We ran r2SCAN+rVV10 on Al5Sb3Te3 in Cm and found that its rigidity modulus is 25 GPa and its elastic modulus (E) is 62 GPa. We ran G₀W₀@r2SCAN on BaLu2O4 in Pnma and found that its theoretical G0W0 band gap is 5.42 eV. When KZnAs in P63/mmc is calculated with r2SCAN, the mean atomic volume is 26 Å3/atom. Experimentally, KZnAs (P63/mmc) has a volume of 26.43 Å³/atom (diffraction). We ran HSE06 on MgZr3N4 in I4/mmm and found that its theoretical band gap is 0.0 eV. We ran r2SCAN on PaCu2Ga2 in P4/nmm and found that its enthalpy of formation is -0.3 eV atom⁻¹. We ran r2SCAN on BaVN2 in Cmce and found that its enthalpy of formation is -1.3 eV atom⁻¹. When CrRe2O8 in P-3m1 is calculated with r2SCAN, the bulk modulus K is 34 GPa. When BiAl(BO3)2 in C2 is calculated with HSE06, the theoretical min. direct gap is 6.03 eV and the theoretical E_gap with SO coupling is 5.18 eV. When a (012)-oriented BaAu2Bi2 surface in P21/m is calculated with r2SCAN+rVV10 (remark: perhaps lowered by a distortion), the surface energy γ is 0.7 J m-2. When double perovskite Ca2FeOsO6 in P21/c is calculated with r2SCAN, the enthalpy of formation is -2.2 eV atom⁻¹. When a (100)-oriented Zr8C3O2 surface in C2/m is calculated with RPBE, the E_ads(H) from RPBE is -1.26 eV. When ordered Ba0.8Ca0.2ZrO3 in P4/mmm is calculated with r2SCAN, the rigidity modulus is 92 GPa and the elastic modulus (E) is 232 GPa.